{"compound": "Ta4AlGeC2", "space_group": "P-6m2", "method": "PET-OMat-S (machine-learned potential)", "volume [Å³/atom]": 14.4}
{"compound": "rock-salt sodium iodide", "method": "PBEsol", "volume [Å³/atom]": 32.6, "expt.": "volume 33.90 Å³/atom (diffraction)"}
{"compound": "TiO2", "space_group": "Pnma", "method": "GFN1-xTB (tight binding)", "remark": "doubtful: it relaxed to a cell whose proportions differ from the given one's by over 8%", "volume [Å³/atom]": 14.8, "expt.": "TiO2 (P42/mnm): volume 10.39 Å³/atom (300 K, diffraction)"}
{"compound": "InGa3TeSe3", "space_group": "P3m1", "method": "PBE+D3(BJ)", "volume [Å³/atom]": 27.0}
{"compound": "Sn2Pb3Ge5", "space_group": "I-4m2", "method": "SCAN", "volume [Å³/atom]": 30.6}
{"compound": "Cd2SSe", "space_group": "P3m1", "method": "r²SCAN", "volume [Å³/atom]": 27.2}
{"compound": "silica", "space_group": "Ima2", "method": "MACE-MPA-0 (machine-learned potential)", "volume [Å³/atom]": 18.6, "expt.": "SiO2 (P3221): volume 13.03 Å³/atom (diffraction)"}
{"compound": "Sc3Ga2AlN6", "space_group": "Cm", "system": "8 GPa", "method": "r²SCAN", "volume [Å³/atom]": 11.7}